Calculated properties

Q: What does DFT (LDA) give for paraelectric LiNbO3 (space group R-3c) (at 10 GPa)?
A: The volume is 9.8 Å³ per atom.
In experiments on LiNbO3 (R-3c) at ambient pressure, the volume is 10.29 Å³/atom (diffraction).

Q: What does HSE06@PBE give for the lanthanum yttrium oxide LaYO3 (space group Cm)?
A: The calculated band gap is 5.25 eV.

Q: What does DFT (LDA) give for the scandium niobium lead fluoride ScNbPb2F6 (space group Amm2) (remark: doubtful: it includes the strain energy of another functional's geometry)?
A: The energy of formation is -2.50 eV per atom.

Task: estimate the DFT (r2SCAN) result for the lanthanum niobium oxide La3NbO7 (space group Cmcm) (-2.4% biaxial strain in the (001) plane).
Answer: lattice constant a 10.91 Å, lattice constant b 7.375 Å, lattice constant c 7.914 Å, density 6.481 g/cm³, mean distance to the nearest neighbour 2.138 Å and shortest distance from Nb to its first shell of neighbours 1.973 Å
Experiment gives La3NbO7 (Cmcm) a = 11.167, b = 7.629, c = 7.753 Å (diffraction, on the paper's own axes).

Q: What does DFT (LDA) give for ordered Cd0.25Mg0.75S0.75Te0.25 (space group P3m1) (+2% biaxial strain in the (0001) plane, other dimensions held)?
A: The calculated band gap is 0.73 eV.

Task: estimate the DFT-PBEsol result for ordered Cd0.125Hg0.125Zn0.75S (space group P3m1) (+4.5% shear strain between [11-20] and [1-100]).
Answer: hole mass (harmonic mean over directions) 0.446 m_e, energy relative to the unstrained cell 3.488 meV/atom and shear stress 1.206 GPa

Task: estimate the DFT-PBEsol result for Na4MgCu intermetallic (space group I422).
Answer: density 1.802 g/cm³, mean distance to the nearest neighbour 3.054 Å, lattice constant a 7.856 Å, lattice constant c 5.369 Å and mean distance from the Cu site to its 2 nearest neighbours 2.685 Å

Task: estimate the PET-OMat-S (machine-learned potential) result for IrCoNiAl3 (space group P4mm).
Answer: bulk modulus 183 GPa

Task: estimate the DFT (LDA) result for InN (space group F-43m).
Answer: shear modulus (Hill average) 52.80 GPa, Young's modulus (Hill average) 140.4 GPa, energy relative to the wurtzite structure 11.41 meV/atom, Poisson's ratio (Hill average) 0.329, Vickers hardness (empirical estimate) 7.973 GPa and longitudinal speed of sound in a polycrystal 5.467 km/s
Experimentally, InN (P63mc) has a Vickers hardness of 11.2 GPa.

Task: estimate the EAM (force field) result for ordered W0.5Mo0.5Co3 (space group P-6m2).
Answer: lowest optical phonon at the zone centre (negative if imaginary) -90.03 cm⁻¹

Q: What does hybrid DFT (HSE06) give for Sb2S3 (space group R-3m) (+1.5% biaxial strain in the (0001) plane)?
A: The calculated band gap is 0.51 eV.
Measurements on unstrained Sb2S3 (antimonite, Pnma) find a band gap of 1.7 eV.

Q: What does DFT (LDA) give for TiTaCo6 intermetallic (space group P4/mmm)?
A: The density of states within about 0.2 eV of the Fermi level is 1.098 states/eV per atom, the shear modulus (Hill average) is 140.0 GPa, the Young's modulus (Hill average) is 359.2 GPa, the elastic constant C11 is 397.7 GPa, the elastic constant C12 is 216.8 GPa and the elastic constant C13 is 214.8 GPa.